Benchmark for As2Te3 (C2/m)

### Highest zone-center phonon (calculated without LO-TO splitting)
| source | value | notes |
|---|---|---|
| PET-OMAD-S+D3(BJ) (machine-learned potential) | 193.5 cm⁻¹ | calculated |
| PET-MAD-S 1.6+D3(BJ) (machine-learned potential) | 199.9 cm⁻¹ | calculated |
| revPBE+D3(BJ) | 195.2 cm⁻¹ | calculated |
| SevenNet-l3i5+D3(BJ) (machine-learned potential) | 184.4 cm⁻¹ | calculated |
| r²SCAN+rVV10 | 202.6 cm⁻¹ | calculated |
| PBE+D3(BJ) | 190.2 cm⁻¹ | calculated |
| PET-OMat-S+D3(BJ) (machine-learned potential) | 197.8 cm⁻¹ | calculated |
| measured | 200 cm⁻¹ | alpha, monoclinic, powder, 300 K, Raman spectroscopy |

### Formation energy
| source | value | notes |
|---|---|---|
| PBE+D3(BJ) | -0.013 eV/atom | calculated |
| PET-OMat-S+D3(BJ) (machine-learned potential) | -0.022 eV/atom | calculated |
| HSE06+D3 | -0.007 eV/atom | calculated |
| measured | -37.7 kJ/mol, or -0.0781 eV/atom | formation enthalpy, monoclinic, 298.15 K |
| measured | -9 kcal/mol, or -0.078 eV/atom | formation enthalpy, 298 K |

### Band gap
| source | value | notes |
|---|---|---|
| LDA+SOC | 0.00 eV | calculated |
| HSE | 0.55 eV | calculated |
| DFT-LDA | 0.15 eV | calculated |
| r²SCAN+D3(BJ) | 0.23 eV | calculated |
| r²SCAN+D3(BJ)-ATM | 0.19 eV | calculated |
| PBE+D4 | 0.18 eV | calculated |
| PBE+rVV10L | 0.16 eV | calculated |
| PBEsol+D3 | 0.00 eV | calculated |
| PBE0@PBE | 0.96 eV | calculated |
| PBE+D3(BJ) | 0.17 eV | calculated |
| TASK | 0.35 eV | calculated |
| r²SCAN+rVV10 | 0.53 eV | calculated |
| HSE06@PBE | 0.49 eV | calculated |
| r²SCAN+D4 | 0.54 eV | calculated |
| measured | 1.0 eV | monoclinic, 0 K |
| measured | 0.43 eV | - |

### Volume
| source | value | notes |
|---|---|---|
| DFT-LDA | 26.8 Å³/atom | calculated |
| MACE-MPA-0+D3(BJ) (machine-learned potential) | 28.23 Å³/atom | calculated |
| revPBE+D3(BJ) | 26.85 Å³/atom | calculated |
| PBEsol+D3 | 27.49 Å³/atom | calculated |
| PET-OMAD-S+D3(BJ) (machine-learned potential) | 25.66 Å³/atom | calculated |
| HSE06+D3 | 26.58 Å³/atom | calculated |
| vdW-DF-cx | 28.2 Å³/atom | calculated |
| SevenNet-l3i5+D3(BJ) (machine-learned potential) | 27.48 Å³/atom | calculated |
| PET-MAD-S 1.6+D3(BJ) (machine-learned potential) | 29.29 Å³/atom | calculated |
| PET-OMat-S+D3(BJ) (machine-learned potential) | 27.55 Å³/atom | calculated |
| PBE+D3(BJ) | 27.45 Å³/atom | calculated |
| RPBE+D3 | 29.85 Å³/atom | calculated |
| PBE+D4 | 27.9 Å³/atom | calculated |
| r²SCAN+D4 | 29.38 Å³/atom | calculated |
| measured | 28.47 Å³/atom | diffraction |
| measured | 28.35 Å³/atom | 300 K, diffraction |
| measured | 28.45 Å³/atom | diffraction |
| measured | 28.25 Å³/atom | diffraction |

### Bulk modulus
| source | value | notes |
|---|---|---|
| PBE+D4 | 35.09 GPa | calculated |
| r²SCAN+D4 | 24.82 GPa | calculated |
| PBE+D3(BJ) | 35.03 GPa | calculated |
| MACE-MPA-0+D3(BJ) (machine-learned potential) | 26.17 GPa | calculated |
| measured | 24 GPa | powder, high-pressure X-ray diffraction |

### Density
| source | value | notes |
|---|---|---|
| PBE+D3(BJ) | 6.444 g/cm³ | calculated |
| HSE06+D3 | 6.66 g/cm³ | calculated |
| measured | 6.25 g/cm³ | monoclinic |